Calculated properties

Within DFT (PBEsol), tetragonal Ba$_4$Zr$_3$SnO$_{12}$ (space group No. 123) ((001) biaxial strain, ε$_∥$ = +2%, ε$_⊥$ = 0) (remark: without LO-TO splitting) is found to have a highest phonon wavenumber at q = 0 (without LO–TO splitting) of 712 1/cm.
rhombohedral Al$_2$CS (space group No. 166) was studied in PET-MAD-S 1.6 (machine-learned potential) (remark: without LO-TO splitting), where its highest phonon wavenumber at q = 0 (without LO–TO splitting) equals 566 1/cm.
Within DFT (PBE), cubic CaTiO3 (space group Pm-3m) (remark: without LO-TO splitting) is found to have a highest phonon wavenumber at q = 0 (without LO–TO splitting) of 559 1/cm.
Within DFT (PBE), zinc-blende SiGe (space group F-43m) (remark: without LO-TO splitting) is found to have a highest phonon wavenumber at q = 0 (without LO–TO splitting) of 395 1/cm. When Si0.5Ge0.5 (diamond-type random alloy, Fd-3m) is measured, the highest zone-centre phonon is 490 cm⁻¹ (film, 300 K, Raman scattering).
orthorhombic NiCuAl (space group No. 47) was studied in EAM (force field) (remark: without LO-TO splitting), where its highest phonon wavenumber at q = 0 (without LO–TO splitting) equals 340 1/cm.
AuCu3-type YPt$_3$ was studied in r2SCAN meta-GGA (remark: without LO-TO splitting), where its highest phonon wavenumber at q = 0 (without LO–TO splitting) equals 197 1/cm.
Within r2SCAN meta-GGA, tetragonal RbZn$_4$As$_3$ (space group No. 123) (biaxial ε$_∥$ = -1.5%, (001) plane) (remark: without LO-TO splitting) is found to have a highest phonon wavenumber at q = 0 (without LO–TO splitting) of 239 1/cm.
orthorhombic Na$_2$Mg$_2$CTe (space group No. 25) was studied in PET-OMat-S (machine-learned potential) (remark: without LO-TO splitting), where its highest phonon wavenumber at q = 0 (without LO–TO splitting) equals 582 1/cm.
Within r2SCAN meta-GGA, AlB2-type yttrium diboride (remark: without LO-TO splitting) is found to have a highest phonon wavenumber at q = 0 (without LO–TO splitting) of 614 1/cm.
rhombohedral Ag$_3$Cu$_2$CoSn$_2$ (space group No. 160) was studied in MACE-MPA-0 (machine-learned potential) (remark: without LO-TO splitting), where its highest phonon wavenumber at q = 0 (without LO–TO splitting) equals 168 1/cm.
Within PET-OMat-S (machine-learned potential), monoclinic ordered Sc$_{0.5}$Al$_{0.25}$Ga$_{0.25}$N (space group No. 8) (remark: without LO-TO splitting) is found to have a highest phonon wavenumber at q = 0 (without LO–TO splitting) of 674 1/cm.
Within PBE+D3(BJ), YPbPI₂ (space group P6̄m2) (at p = 4 GPa) (remark: without LO-TO splitting) is found to have a highest phonon wavenumber at q = 0 (without LO–TO splitting) of 395 1/cm.
Within MACE-MPA-0 (machine-learned potential), trigonal Ta$_2$RuN$_3$ (space group No. 143) (remark: without LO-TO splitting) is found to have a highest phonon wavenumber at q = 0 (without LO–TO splitting) of 495 1/cm.
cubic Cs$_2$SnF$_6$ (cesium hexafluorostannate) (space group No. 225) was studied in r2SCAN meta-GGA (remark: without LO-TO splitting), where its highest phonon wavenumber at q = 0 (without LO–TO splitting) equals 559 1/cm.
trigonal BeCdNCl (space group No. 156) (at p = 10 GPa) was studied in DFT (PBEsol) (remark: without LO-TO splitting), where its highest phonon wavenumber at q = 0 (without LO–TO splitting) equals 1175 1/cm.
monoclinic Nb$_2$WTiO$_8$ (space group No. 6) was studied in SevenNet-l3i5 (machine-learned potential) (remark: without LO-TO splitting), where its highest phonon wavenumber at q = 0 (without LO–TO splitting) equals 593 1/cm.